Calculated properties

compound, symmetry, case, method, remark, result, measured
B2 RuTi, "Pm3̄m, No. 221", -, GGA-PBE, -, C44 86.82 GPa; Poisson's ratio from the Hill-averaged bulk and shear moduli 0.284; longitudinal sound speed in the polycrystalline material 6.520 km/s; S-wave velocity of the polycrystalline material 3.582 km/s; elastic Debye temperature θD 486.3 K, -
intermetallic Pd₂Cd₃, "P3̄m1, No. 164", -, PET-OMAD-S (machine-learned potential), -, C44 21.54 GPa; Poisson's ratio from the Hill-averaged bulk and shear moduli 0.385; longitudinal sound speed in the polycrystalline material 3.743 km/s; S-wave velocity of the polycrystalline material 1.616 km/s; elastic Debye temperature θD 203.1 K, -
HfSiC2, P-4m2, -, GGA-PBEsol, -, C44 17.70 GPa; Poisson's ratio from the Hill-averaged bulk and shear moduli 0.401; longitudinal sound speed in the polycrystalline material 5.518 km/s; S-wave velocity of the polycrystalline material 2.244 km/s; elastic Debye temperature θD 321.6 K, -
intermetallic ZrWAl₆, "P4/mmm, No. 123", -, EAM (force field), doubtful: it relaxed to a cell whose proportions differ from the given one's by over 8%, C44 15.72 GPa; Poisson's ratio from the Hill-averaged bulk and shear moduli 0.427; longitudinal sound speed in the polycrystalline material 4.429 km/s; S-wave velocity of the polycrystalline material 1.580 km/s; elastic Debye temperature θD 205.7 K, -
hexagonal ZnSe, -, -, PET-OMAD-S (machine-learned potential), -, C44 24.67 GPa; Poisson's ratio from the Hill-averaged bulk and shear moduli 0.303; longitudinal sound speed in the polycrystalline material 4.383 km/s; S-wave velocity of the polycrystalline material 2.328 km/s; elastic Debye temperature θD 274.9 K, "ZnSe (F-43m): Poisson's ratio 0.28 (polycrystal, CVD), longitudinal speed of sound 4.58 km/s, transverse speed of sound 2.46 km/s, Debye temperature 273 K (from elastic constants, from measured elastic constants)"
LiRuIn2, Fm-3m, -, GGA-PBEsol, -, C44 77.42 GPa; Poisson's ratio from the Hill-averaged bulk and shear moduli 0.315; longitudinal sound speed in the polycrystalline material 4.499 km/s; S-wave velocity of the polycrystalline material 2.338 km/s; elastic Debye temperature θD 305.5 K, -
Ta₂VN₃ (tantalum vanadium nitride), "P6̄2m, No. 189", -, MACE-MPA-0 (machine-learned potential), -, C44 97.19 GPa; Poisson's ratio from the Hill-averaged bulk and shear moduli 0.445; longitudinal sound speed in the polycrystalline material 6.286 km/s; S-wave velocity of the polycrystalline material 1.974 km/s; elastic Debye temperature θD 303.3 K, -
rock-salt NaCl, "Fm3̄m, No. 225", -, GGA-PBE, -, C44 12.24 GPa; Poisson's ratio from the Hill-averaged bulk and shear moduli 0.250; longitudinal sound speed in the polycrystalline material 4.509 km/s; S-wave velocity of the polycrystalline material 2.605 km/s; elastic Debye temperature θD 301.8 K, "C44 12.8 GPa (B1 rocksalt, 300 K, earlier experiment), Poisson's ratio 0.248 (treated as isotropic solid), longitudinal speed of sound 4.5 km/s (halite), transverse speed of sound 2.71 km/s (rock salt, 293 K), Debye temperature 278 K (NaCl structure, 298 K, from Debye-Waller factors, X-ray/neutron diffraction or Mossbauer)"
WMoC (tungsten molybdenum carbide), "I4̄m2, No. 119", -, SevenNet-l3i5 (machine-learned potential), -, C44 63.19 GPa; Poisson's ratio from the Hill-averaged bulk and shear moduli 0.353; longitudinal sound speed in the polycrystalline material 5.149 km/s; S-wave velocity of the polycrystalline material 2.457 km/s; elastic Debye temperature θD 353.1 K, -
intermetallic MgAgSn, "F4̄3m, No. 216", -, LDA, -, C44 32.13 GPa; Poisson's ratio from the Hill-averaged bulk and shear moduli 0.334; longitudinal sound speed in the polycrystalline material 4.072 km/s; S-wave velocity of the polycrystalline material 2.033 km/s; elastic Debye temperature θD 244.4 K, -
CdHgSeTe, "P3m1, No. 156", -, PET-OMAD-S (machine-learned potential), -, C44 10.96 GPa; Poisson's ratio from the Hill-averaged bulk and shear moduli 0.370; longitudinal sound speed in the polycrystalline material 2.973 km/s; S-wave velocity of the polycrystalline material 1.351 km/s; elastic Debye temperature θD 143.7 K, -
In2AlAs2Sb, I-4m2, -, MACE-MPA-0 (machine-learned potential), -, C44 32.36 GPa; Poisson's ratio from the Hill-averaged bulk and shear moduli 0.314; empirical Vickers hardness estimate 3.415 GPa; longitudinal sound speed in the polycrystalline material 4.089 km/s; S-wave velocity of the polycrystalline material 2.129 km/s; elastic Debye temperature θD 230.1 K, -
BaAlGeH, P3m1, -, PET-OMAD-S (machine-learned potential), -, C44 39.52 GPa; Poisson's ratio from the Hill-averaged bulk and shear moduli 0.198; longitudinal sound speed in the polycrystalline material 4.446 km/s; S-wave velocity of the polycrystalline material 2.728 km/s; elastic Debye temperature θD 326.2 K, -
LaYRu₆B₄ (lanthanum yttrium ruthenium boride), "P6/mmm, No. 191", -, PET-OMAD-S (machine-learned potential), -, C44 96.77 GPa; highest Γ-point phonon frequency of the simulation cell 682.9 cm-1; YRu₃B₂–LaRu₃B₂ mixing energy (P6/mmm endmembers as reference) 14.43 meV atom⁻¹; Poisson's ratio from the Hill-averaged bulk and shear moduli 0.326; longitudinal sound speed in the polycrystalline material 5.969 km/s; S-wave velocity of the polycrystalline material 3.033 km/s, -
Sn₂GeSi, "P4̄m2, No. 115", -, RPBE, -, C44 38.33 GPa; Poisson's ratio from the Hill-averaged bulk and shear moduli 0.225; empirical Vickers hardness estimate 4.725 GPa; longitudinal sound speed in the polycrystalline material 4.317 km/s; S-wave velocity of the polycrystalline material 2.573 km/s; elastic Debye temperature θD 273.8 K, -
CdZn2SeTe2, I-4m2, -, Stillinger-Weber (force field), -, C44 30.94 GPa; Poisson's ratio from the Hill-averaged bulk and shear moduli 0.313; longitudinal sound speed in the polycrystalline material 3.928 km/s; S-wave velocity of the polycrystalline material 2.049 km/s; elastic Debye temperature θD 224.4 K, -
TiSiC₂, "P3m1, No. 156", -, PET-OMAD-S (machine-learned potential), -, C44 66.63 GPa; Poisson's ratio from the Hill-averaged bulk and shear moduli 0.308; longitudinal sound speed in the polycrystalline material 8.922 km/s; S-wave velocity of the polycrystalline material 4.698 km/s; elastic Debye temperature θD 691.0 K, -
zircon-type LuPO4, I41/amd, at 6 GPa, PET-OMAD-S (machine-learned potential), -, C44 64.71 GPa; Poisson's ratio from the Hill-averaged bulk and shear moduli 0.319; longitudinal sound speed in the polycrystalline material 6.655 km/s; S-wave velocity of the polycrystalline material 3.433 km/s; elastic Debye temperature θD 513.4 K, "LuPO4 (I41/amd) at ambient pressure: C44 84.6 GPa (Brillouin scattering), Poisson's ratio 0.31 (Hill average of elastic constants measured by Brillouin scattering), longitudinal speed of sound 6.396 km/s (single crystal, Hill average of earlier measured single-crystal elastic constants), transverse speed of sound 3.35 km/s (as a Hill average, from the elastic constants), Debye temperature 495.1 K (single crystal, from elastic constants)"
GaAl₂NP₂, "P3m1, No. 156", -, GGA-PBEsol, -, C44 44.07 GPa; Poisson's ratio from the Hill-averaged bulk and shear moduli 0.285; empirical Vickers hardness estimate 7.827 GPa; longitudinal sound speed in the polycrystalline material 7.252 km/s; S-wave velocity of the polycrystalline material 3.978 km/s; elastic Debye temperature θD 514.8 K, -
SrMoSe₄ (strontium molybdenum selenide), "I4₁/a, No. 88", -, PET-OMAD-S (machine-learned potential), -, C44 11.92 GPa; Poisson's ratio from the Hill-averaged bulk and shear moduli 0.380; longitudinal sound speed in the polycrystalline material 3.038 km/s; S-wave velocity of the polycrystalline material 1.336 km/s; elastic Debye temperature θD 147.5 K, -
intermetallic WRu₂Al, "Fm3̄m, No. 225", -, LDA, -, C44 129.4 GPa; Poisson's ratio from the Hill-averaged bulk and shear moduli 0.403, -
intermetallic CoCuAl₃, "P3m1, No. 156", -, EAM (force field), -, C44 21.21 GPa; Poisson's ratio from the Hill-averaged bulk and shear moduli 0.418; longitudinal sound speed in the polycrystalline material 5.074 km/s; S-wave velocity of the polycrystalline material 1.907 km/s; elastic Debye temperature θD 257.1 K, -
B2 HfRu, -, -, LAK, -, C44 90.11 GPa; Poisson's ratio from the Hill-averaged bulk and shear moduli 0.258; longitudinal sound speed in the polycrystalline material 5.078 km/s; S-wave velocity of the polycrystalline material 2.898 km/s; elastic Debye temperature θD 369.3 K, -
half-Heusler MgNiSb, "F4̄3m, No. 216", -, GGA-PBEsol, -, C44 47.01 GPa; Poisson's ratio from the Hill-averaged bulk and shear moduli 0.279; longitudinal sound speed in the polycrystalline material 5.017 km/s; S-wave velocity of the polycrystalline material 2.778 km/s; elastic Debye temperature θD 350.8 K, -